* BaHfTa2O8 [P-3m1]: SCAN calculated energy gap 5.1 eV
* SnTeSe [P3m1]: DFT-LDA calculated energy gap 0.0 eV
* Zr5Se6Te4 [P-3m1], (0001) in-plane biaxial strain of +0.5%: rVV10 calculated energy gap 0.0 eV
* B2 RuGa [Pm-3m], (001) in-plane biaxial strain of +0.75%: DFT-LDA calculated energy gap 0.0 eV
* chalcopyrite ZnSnAs2 [I-42d], +0.8% [110] uniaxial strain: HSE06 hybrid DFT calculated energy gap 0.7 eV; vs experimental value: unstrained ZnSnAs2 (I-42d): band gap 0.7 eV (polycrystal, thermal gap from Arrhenius slope of high-temperature conductivity)
* NbVRu3Si2 [R3m], +2% biaxial strain in the (0001) plane: MS-PBEl calculated energy gap 0.2 eV
* C5H6N2O4 [P-1], pressure: 3 GPa: LC-ωPBE calculated energy gap 10.6 eV
* CaAg6Ge2 [P4/mmm], (001) in-plane biaxial strain of -1%: DFT-LDA calculated energy gap 0.0 eV
* C6H11NO5 [P1]: DD-PBE0 calculated energy gap 9.0 eV
* Ca2HfO4 [I4/mmm]: evGW0@r²SCAN calculated energy gap 5.4 eV
* NaScSe2 [P6_3/mmc]: DFT (PBEsol) calculated energy gap 1.1 eV
* BaVO3 [P2_1/m], constrained to the SrVO3 lattice: HSE06 hybrid DFT calculated energy gap 2.4 eV
* KBaSrO6At [F-43m]: HSE06 hybrid DFT calculated energy gap 3.5 eV
* Cd3Zn2Te5 [Cm]: GLLB-SC calculated energy gap 1.5 eV; vs experimental value: Zn0.40Cd0.60Te (alloy, F-43m): band gap 1.84 eV (film, 4.5 K, exciton photoluminescence plus binding energy)
* alpha2-Ti3Al, (10-10) in-plane biaxial strain of -2.4%: HISS calculated energy gap 0.0 eV; vs experimental value: unstrained Ti3Al (P63/mmc): band gap 0 eV (metallic, no gap)
* Pb2SiO4 [Pnma], pressure: 5 GPa: DFT (PBEsol) calculated energy gap 2.9 eV
* Sc5Ga3N8 [Cmm2]: DFT-LDA calculated energy gap 0.9 eV
* CrSn2 [P6_222], (0001) in-plane biaxial strain of -1.5%: v2-sregTM calculated energy gap 0.0 eV
* Cd2LaInSi [I4mm], constrained to the Mg2LaInSi lattice: DFT (PBEsol) calculated energy gap 0.0 eV
* C3H9ClSi [P2_1/m]: r²SCAN+D3(BJ) calculated energy gap 6.5 eV
* InCuAl2O4 [P-6m2], constrained to the InCuGa2O4 lattice: r2SCAN meta-GGA calculated energy gap 0.0 eV
* MgSnB4 [P6/mmm]: r²SCAN+D3(BJ) calculated energy gap 0.0 eV
* LaDyCu2Si2 [P-3m1]: DFT (PBEsol) calculated energy gap 0.0 eV
* Pb2SnHf3O9 [Cmmm]: HSE06 hybrid DFT calculated energy gap 3.2 eV
* La6C2BiSb [Fm-3m]: mBEEF calculated energy gap 0.0 eV
* Ta3WCo8 [R3m], without spin polarization: HSE06 hybrid DFT calculated energy gap 0.0 eV
* CuPdSn2S6 [Cm]: HSE06 hybrid DFT calculated energy gap 1.1 eV
* Ti3Se2Te4 [P-6m2]: LDA (VWN) calculated energy gap 0.0 eV
* C6Cl2N4S2 [P2_1/c]: DD-RSH-CAM calculated energy gap 3.0 eV
* half-Heusler YNiBi, (001) in-plane biaxial strain of -2%: HSEsol (remark: doubtful: the run may have ended in a false, metastable or unconverged electronic or spin state) calculated energy gap 0.2 eV
* CsCl-type CaTe: MS-B86bl calculated energy gap 0.2 eV; vs experimental value: CaTe (Fm-3m): optical gap 4.1 eV
* Nb2MoWPt2Al10 [Fmm2], pressure: 10 GPa: DFT (PBEsol) calculated energy gap 0.0 eV